Calculated properties

HSE gives trigonal In2MoO6 [P321] a calculated smallest direct band-gap energy E_g,dir of 3.39 eV.
HSE predicts that monoclinic La2SnO5 [C2/c] has a calculated smallest direct band-gap energy E_g,dir of 4.45 eV.
Experiment gives GaAs (zincblende, F-43m) a band gap of 1.42 eV (300 K, spectroscopic ellipsometry). r2SCAN+rVV10 gives wurtzite GaAs [P63mc] a calculated smallest direct band-gap energy E_g,dir of 1.04 eV.
HSE gives monoclinic NaMgBO3 [C2/c] a calculated smallest direct band-gap energy E_g,dir of 5.77 eV.